Computed values

Compound & Symmetry & System & Functional & Remark & Volume [Å³ per atom] & experiment \\
\hline
Mg2Ag3In3 & P-6m2 & -1.2% biaxial strain in the (0001) plane & DFT-PBE & - & 21 & - \\
CoTiF6 & Fm-3m & - & DFT-PBEsol & not the ground state & 14 & - \\
ordered In0.5Ga0.5O & P63/mmc, hexagonal & - & PBE+D3(BJ) & - & 13 & - \\
pyrite-type ruthenium ditelluride & - & under biaxial strain of +2% in the (001) plane & DFT-r2SCAN & - & 23 & unstrained RuTe2 (Pa-3): volume 21.75 Å³/atom (diffraction) \\